{"compound": "C₂MoTa", "space_group": "P6̄m2", "system": "Nb_Ta defect, Nb doping level: 25%", "method": "DFT (PBE)", "mean density of states in a window of roughly ±0.4 eV centred on EF [states/eV per atom]": 0.507}
{"compound": "SnGeSi4", "space_group": "Imm2", "method": "PET-MAD-S 1.6 (machine-learned potential)", "volume [Å³ per atom]": 22.6}
{"compound": "GeSi3C3Sn", "space_group": "P3m1", "method": "DFT (r2SCAN)", "mean density of states in a window of roughly ±0.2 eV centred on EF [states/eV per atom]": 0.106}
{"compound": "InAlO3", "space_group": "R32", "method": "GW (G₀W₀@PBEsol)", "calculated electronic band gap [eV]": 4.28}
{"compound": "3R-MoSSe", "space_group": "R3m", "method": "DFT (r2SCAN)", "electron effective mass [m₀]": 0.59}
{"compound": "SrCa3As2H2", "space_group": "Fmmm", "method": "DFT (PBE)", "calculated electronic band gap [eV]": 0.00}
{"compound": "AlAu₄(101̄1)", "space_group": "R3̄m", "system": "10.3 Å thick film", "method": "DFT (PBEsol)", "remark": "doubtful", "mean density of states in a window of roughly ±0.2 eV centred on EF [states/eV per atom]": 0.368}
{"compound": "CoNiSi2", "space_group": "P21", "system": "(001) surface, 13.3 Å film", "method": "DFT (PBEsol)", "mean distance to the closest neighbouring atom [angstrom]": 2.303, "geometric slab thickness excluding atomic radii [angstrom]": 11.87, "minimum interatomic distance [angstrom]": 2.266}
{"compound": "tetragonal Si₂W", "space_group": "I4/mmm", "system": "Ga_Si defect, Ga doping level: 5.56%", "method": "DFT (PBEsol)", "length of lattice vector a [angstrom]": 3.205, "unit-cell edge length c [angstrom]": 7.860, "avg. dopant–NN distance (10 neighbors) [angstrom]": 2.639, "volumetric strain based on volume per atom [%]": 0.608}
{"compound": "La2Zr2O7", "space_group": "Fd-3m", "method": "SevenNet-0+D3(BJ) (machine-learned potential)", "volume [Å³ per atom]": 14.4, "measured": "volume 14.35 Å³/atom (diffraction)"}
{"compound": "Cd₂GeO₆Si", "space_group": "R3̄", "method": "DFT (PBEsol)", "volume [Å³ per atom]": 9.8}
{"compound": "AlIr", "space_group": "P3m1", "system": "Si_Al defect (site 2 of 4), doped at 1 in 16, biaxially strained by -3% in the (0001) plane", "method": "DFT (PBE)", "length of lattice vector a [angstrom]": 2.777, "unit-cell edge length c [angstrom]": 16.77, "avg. dopant–NN distance (12 neighbors) [angstrom]": 2.644, "volumetric strain based on volume per atom [%]": -0.202}
{"compound": "LaCoAl4", "space_group": "Pmma", "method": "DFT-LDA", "mean density of states in a window of roughly ±0.4 eV centred on EF [states/eV per atom]": 0.302}
{"compound": "CdCl2", "space_group": "R-3m", "system": "sheet, 3 layers", "method": "r2SCAN+D3(BJ)", "conduction band minimum below the vacuum level [eV]": 3.98}
{"compound": "AlGaN₂", "space_group": "P3m1", "method": "DFT (PBE)", "formation energy per atom [eV atom⁻¹]": -0.93}
{"compound": "Al₂Cu₂Ga(112̄0)", "space_group": "P3m1", "system": "4.1 Å thick film", "method": "PET-OMat-S (machine-learned potential)", "γ_surf [J/m^2]": 0.93}
{"compound": "ZrHf2SiO8", "space_group": "Pmmm", "method": "AM05", "calculated electronic band gap [eV]": 1.88}
{"compound": "MgO₂Zn", "space_group": "Ama2", "method": "DFT (PBE)", "calculated electronic band gap [eV]": 1.87, "measured": "MgO2Zn (alloy, P63mc): band gap 4.5 eV (film)"}
{"compound": "α-OPb", "system": "2D form, N = 2 layers", "method": "DFT (PBE)", "calculated electronic band gap [eV]": 2.05, "measured": "bulk OPb (tetragonal alpha-OPb (litharge), P4/nmm): band gap 1.8 eV (single crystal, reflectivity)"}
{"compound": "GeSb₂Sn", "space_group": "R3m", "system": "Se_Sb defect (next to 1 Ge and 3 Sn), Se doping level: 25%", "method": "revTPSS", "mean density of states in a window of roughly ±0.4 eV centred on EF [states/eV per atom]": 0.378}
{"compound": "Co2PtCu", "space_group": "Pmmm", "system": "(110) surface, 4.2 Å film", "method": "DFT (PBEsol)", "mean distance to the closest neighbouring atom [angstrom]": 2.450, "geometric slab thickness excluding atomic radii [angstrom]": 2.254, "minimum interatomic distance [angstrom]": 2.372}
{"compound": "AgCd", "system": "(11-20) film, about 8 Å thick", "method": "revPBE", "remark": "doubtful", "mean density of states in a window of roughly ±0.2 eV centred on EF [states/eV per atom]": 0.457}
{"compound": "TaSiC2", "space_group": "P3m1", "system": "V substituting for Si (site 3 of 3), 1 in 9", "method": "DFT (PBEsol)", "substitutional energy [eV]": 0.14}
{"compound": "BaSeS3", "space_group": "P21/m", "system": "(001) surface, 6.8 Å film", "method": "PBE0@PBE", "calculated minimum direct band gap [eV]": 2.989}